{"compound": "ReSTe", "space_group": "R3m, rhombohedral", "system": "2D slab, 2 ML", "method": "PBEsol", "calculated Eg [eV]": 0.00}
{"compound": "TaC", "space_group": "P6₃mc, hexagonal", "system": "neutral tantalum interstitial, supercell of 32 atoms", "method": "PBEsol", "DOS within ~0.4 eV of EF [states/eV per atom]": 0.397}
{"compound": "TiO₂", "space_group": "P3₂21, trigonal", "system": "(101̄1) slab, thickness t = 3.9 Å", "method": "HSE06", "conduction band minimum below the vacuum level [eV]": 4.25, "lab value": "TiO2 (phase not stated): electron affinity 4 eV"}
{"compound": "ordered Hf₀.₅Zr₀.₅O₂", "space_group": "P2₁, monoclinic", "system": "(100) slab, thickness t = 15.1 Å", "method": "PBEsol", "calculated direct gap Eg,dir [eV]": 3.544}
{"compound": "Ru", "space_group": "Fm-3m", "system": "(311) surface, 13.5 Å film", "method": "LDA", "calculated Eg [eV]": 0.00, "lab value": "bulk Ru (phase not stated): band gap 0 eV (a metal, no gap)"}
{"compound": "CdI2-type FeBr₂", "space_group": "P3̄m1, trigonal", "system": "2D slab, 1-layer", "method": "rVV10", "DOS within ~0.2 eV of EF [states/eV per atom]": 0.986, "spin polarization around the Fermi energy [%]": -100, "largest atomic spin magnetic moment [Bohr magnetons]": 3.469}
{"compound": "GaS", "space_group": "R3̄m, rhombohedral", "system": "2D slab, 4 ML", "method": "PBE+D3(BJ)", "ionization potential (IP) [eV]": 5.70, "lab value": "GaS (P63/mmc): ionisation energy 6.5 eV (ultraviolet photoemission in ultrahigh vacuum)"}
{"compound": "MnNb₂TiP₂", "space_group": "Pmn2₁, orthorhombic", "method": "PBEsol", "E_f [eV atom⁻¹]": -0.98}
{"compound": "Sc4Se2Te3S", "system": "sheet", "method": "PBE", "remark": "doubtful: it includes the strain energy of another functional's geometry", "ΔE_mix vs. isostructural 2D Sc₂SeTe₂ and 2D Sc₂SeS₂ [meV per atom]": 35.04}
{"compound": "rock-salt RbH", "space_group": "Fm-3m", "method": "revPBE+D3(BJ)", "V/N [Å³/atom]": 27.1, "lab value": "volume 27.35 Å³/atom (298 K, diffraction)"}
{"compound": "GeSiN₂O", "space_group": "Cm, monoclinic", "system": "(010) slab, thickness t = 6.0 Å", "method": "PBEsol", "ionization potential (IP) [eV]": 6.60}
{"compound": "cerussite (PbCO₃)", "system": "(010) slab, thickness t = 5.2 Å", "method": "PBEsol", "conduction band minimum below the vacuum level [eV]": 2.87}
{"compound": "ordered HfTa₀.₅Nb₀.₅C₂", "space_group": "P4/mmm, tetragonal", "system": "(110) slab, thickness t = 4.6 Å", "method": "PET-MAD-S 1.6 (machine-learned potential)", "E_surf [J/m²]": 1.89}
{"compound": "Ti2CoNiSi2", "space_group": "P21/m", "method": "r2SCAN", "E_f [eV atom⁻¹]": -0.82}
{"compound": "ordered In₀.₅Al₀.₅P₀.₅As₀.₅", "space_group": "R3m, rhombohedral", "system": "(112̄0) slab, thickness t = 8.1 Å", "method": "WC", "calculated Eg [eV]": 1.27}
{"compound": "ZnAg₃", "space_group": "C2/m, monoclinic", "system": "(010) slab, thickness t = 4.3 Å", "method": "LDA", "WF [eV]": 4.31}
{"compound": "rutile GeO₂", "system": "(100) slab, thickness t = 17.7 Å", "method": "HSE06@PBE", "ionization potential (IP) [eV]": 9.70}
{"compound": "1T-PtS₂", "space_group": "P3̄m1, trigonal", "system": "2D slab, 3 ML", "method": "rev-vdW-DF2", "conduction band minimum below the vacuum level [eV]": 5.09}
{"compound": "Ba₃P", "space_group": "P3̄1m, trigonal", "system": "strontium-for-barium substitution, site fraction 1/18", "method": "BLYP", "DOS within ~0.4 eV of EF [states/eV per atom]": 0.762}
{"compound": "Ru8CuAl7", "space_group": "I4/mmm", "system": "Zn substituting for Al (site 2 of 3), 1 in 14", "method": "optB86b-vdW", "remark": "doubtful: it includes the strain energy of another functional's geometry", "substitutional energy [eV]": 1.66}
{"compound": "RuCo₃Al₄", "space_group": "Im3̄m, cubic", "method": "PBE", "V/N [Å³/atom]": 12.2}
{"compound": "KSrCO3F", "space_group": "Amm2", "system": "Bi substituting for Sr, under +2% of biaxial strain in the (11-20) plane, 1 in 4", "method": "HSE03", "calculated largest energy gap near the Fermi level [eV]": 3.078, "calculated energy separation between the highest filled and lowest empty states [eV]": 1.566, "net μ_spin per cell [Bohr magnetons]": 1, "largest atomic spin magnetic moment [Bohr magnetons]": 0.590, "lab value": "undoped KSrCO3F (P-6m2): optical gap 6.36 eV (single crystal, UV transmission cut-off wavelength)"}
{"compound": "MgSnP2", "space_group": "I-42d", "system": "neutral Sn vacancy, 32-atom cell, from the pure elements", "method": "r2SCAN", "defect formation enthalpy ΔHf [eV]": 5.49}
{"compound": "ordered In₀.₅Ga₀.₅S₀.₅Te₀.₅", "space_group": "Pmn2₁, orthorhombic", "system": "(100) slab, thickness t = 6.1 Å", "method": "LDA", "ionization potential (IP) [eV]": 5.23}
{"compound": "antifluorite SnMg₂", "method": "PBE", "cell length a [angstrom]": 6.802, "theoretical density [g/cc]": 3.531, "mean nearest-neighbour distance [angstrom]": 2.945, "shortest interatomic distance d_min [angstrom]": 2.945, "lab value": "a = 6.765 Å (300 K), density 3.6 g/cm³ (cubic, 298 K)"}
{"compound": "NbMo", "space_group": "Cmmm", "system": "(010) surface, 13.8 Å film", "method": "AM05", "remark": "doubtful: it includes the strain energy of another functional's geometry", "E_surf [J/m²]": 2.83}
{"compound": "rocksalt KCl", "system": "(001) slab, thickness t = 9.4 Å", "method": "PBEsol", "ionization potential (IP) [eV]": 6.23, "lab value": "KCl (Fm-3m): ionisation energy 8.72 eV (photoelectric threshold)"}
{"compound": "laitakarite (Bi₄Se₃)", "space_group": "R3̄m, rhombohedral", "system": "nitrogen-for-selenium substitution (3-fold site), site fraction 1/12", "method": "PBE+D3(BJ)", "substitutional energy [eV]": 2.46}
{"compound": "ZnSnS₂", "space_group": "R3m, rhombohedral", "system": "2D slab, 2 ML", "method": "LDA", "remark": "doubtful", "ionization potential (IP) [eV]": 5.66}
{"compound": "ordered MgS₀.₅Se₀.₅", "space_group": "Cm, monoclinic", "system": "neutral vacant magnesium site (site 6 of 6), supercell of 36 atoms", "method": "HSE06@PBE", "calculated largest energy gap near the Fermi level [eV]": 2.482, "calculated energy separation between the highest filled and lowest empty states [eV]": 2.482}
{"compound": "cubic SrF₂", "space_group": "Fm3̄m, cubic", "system": "(111) slab, thickness t = 16.6 Å", "method": "PBEsol", "conduction band minimum below the vacuum level [eV]": 1.24}
{"compound": "AlMo₂WN₄", "space_group": "Cm, monoclinic", "system": "(010) slab, thickness t = 7.7 Å", "method": "r2SCAN", "remark": "doubtful: it includes the strain energy of another functional's geometry", "E_surf [J/m²]": 1.46}